Calculated properties

| compound | space group | case | theory | remark | result | measured |
|---|---|---|---|---|---|---|
| LaNbO4 | I41/a | +4.5% shear strain between [110] and [001] | DFT (PBE) | doubtful | mean electron mass 2.96 electron masses | - |
| tetragonal HfW2GeO8 | P4/mmm, tetragonal | - | DFT (PBE) | - | density of states within about 0.4 eV of the Fermi level 0.462 states/eV per atom | - |
| rhombohedral SnGeBi2Te5 | R3m, rhombohedral | - | AM05 | doubtful: the gap is so narrow that the bands may be inverted | hole mass (harmonic mean over directions) 0.280 m_e | - |
| Y2GaN3 | Cm | - | TPSS | - | calculated band gap 1.2 eV | - |
| orthorhombic NbTiSiGe | Pmmm, orthorhombic | under 2.5 GPa | DFT (PBEsol) | - | volume 15 Å³ per atom | - |
| α-tin | Fd-3m, cubic | - | DFT (r2SCAN) | - | volume 35 Å³ per atom | volume 34.19 Å³/atom (diffraction) |
| In3PAs2 | P63mc | - | GFN1-xTB (tight binding) | - | elastic constant C44 13.19 GPa | - |
| orthorhombic MnFe2 | Cmmm, orthorhombic | +0.5% isotropic strain within the (001) plane | revPBE | - | net moment 1.8 μB per atom | - |
| Ge4SSe3 | Pm | -2% biaxial strain in the (001) plane | rev-vdW-DF2 | - | hole mass (harmonic mean over directions) 0.284 m_e; energy relative to the unstrained cell 6.381 meV/atom; mean in-plane stress, positive in tension -2.260 GPa | - |
| monoclinic Si2GeO6 | C2, monoclinic | +2.4% isotropic strain within the (001) plane | SevenNet-0 (machine-learned potential) | - | energy relative to the unstrained cell 3.364 meV/atom; mean in-plane stress, positive in tension 1.599 GPa | - |
| face-centered cubic molybdenum | - | - | DFT (PBEsol) | - | density 10.23 g/cm³; mean distance to the nearest neighbour 2.803 Å; lattice constant a 3.964 Å; shortest distance from Mo to another atom 2.803 Å | Mo (cubic, Im-3m): density 10.2 g/cm³ |
| tetragonal La3Ti2N3O4 | I-4m2, tetragonal | -2% [110] uniaxial strain | DFT (PBE) | - | volume 13 Å³ per atom | - |
| orthorhombic Ba3ZrSn2O9 | Cmmm, orthorhombic | - | rigid-ion Morse (force field) | - | shear modulus (Hill average) 95.99 GPa; Young's modulus (Hill average) 240.5 GPa | - |
| Al3InN4 | Cm | +1.5% uniaxial strain along [010], other dimensions held | DFT (PBEsol) | doubtful | hole mass (harmonic mean over directions) 1.054 m_e | - |
| GeSi5C2 | R3m | -1% biaxial strain in the (0001) plane | PET-OMat-S (machine-learned potential) | - | energy relative to the unstrained cell 0.943 meV/atom; mean in-plane stress, positive in tension -0.639 GPa | - |
| Ag2V3S6Te | P-62m | - | DFT (PBEsol) | - | energy of formation -0.8 eV per atom | - |